Calculated properties

Q: What does DFT-PBE give for Dy<sub>2</sub>MgSn<sub>2</sub> in P4/mbm, #127?
A: The volume per atom is 26.5 Å^3/atom.

Q: What does DFT (r2SCAN) give for KTcH<sub>7</sub> in I4/mmm, #139?
A: The volume per atom is 14.8 Å^3/atom.

Task: estimate the r2SCAN+rVV10 result for ScSbSe<sub>3</sub> in Pnma, #62.
Answer: volume per atom 26.2 Å^3/atom

Q: What does DFT-PBE give for Er<sub>3</sub>Pd<sub>2</sub>ZnAl<sub>3</sub> in P-62m, #189?
A: The volume per atom is 19.7 Å^3/atom.

Task: estimate the DFT (r2SCAN) result for ThFe<sub>2</sub>P<sub>2</sub> in P4/nmm, #129.
Answer: volume per atom 15.3 Å^3/atom

Task: estimate the DFT-PBEsol result for PbHgF<sub>6</sub> in P2<sub>1</sub>/m, #11.
Answer: volume per atom 13.2 Å^3/atom

Q: What does DFT-PBE give for LiRu<sub>2</sub>Si in Fm-3m, #225?
A: The volume per atom is 12.2 Å^3/atom.

Q: What does DFT (r2SCAN) give for UTaCN in Pnma?
A: The volume per atom is 13.0 Å^3/atom.

Q: What does r2SCAN+U give for Cs4Mo2O7(O2) in P1?
A: The volume per atom is 22.4 Å^3/atom.

Q: What does r2SCAN+rVV10 give for Ca<sub>2</sub>AsCl in R-3m, #166?
A: The volume per atom is 26.1 Å^3/atom.

Q: What does DFT-PBE give for V<sub>2</sub>ON in R-3m, #166?
A: The volume per atom is 9.3 Å^3/atom.

Q: What does DFT-PBE give for BaBeSiO<sub>4</sub> in P6<sub>3</sub>, #173?
A: The volume per atom is 13.3 Å^3/atom.

Task: estimate the DFT (r2SCAN) result for Li2Fe2OSe3 in Pc.
Answer: volume per atom 19.8 Å^3/atom

Task: estimate the DFT (r2SCAN) result for Rb2LiAlF6 in P-3m1.
Answer: volume per atom 14.6 Å^3/atom

Task: estimate the DFT (r2SCAN) result for Tl<sub>2</sub>Cd<sub>2</sub>Te<sub>3</sub> in Pnnm, #58.
Answer: volume per atom 34.6 Å^3/atom

Experiment gives MnMoO4 (C2/m) a volume of 14.23 Å³/atom (diffraction).
Q: What does DFT-PBE give for MnMoO4 in Cmcm?
A: The volume per atom is 14.3 Å^3/atom.